Benchmark for HgC10N2H8Br2 (Cmmm)

Volume: calculated: r²SCAN+rVV10 12.35 Å³/atom | measured: 12.59 Å³/atom (296 K, diffraction)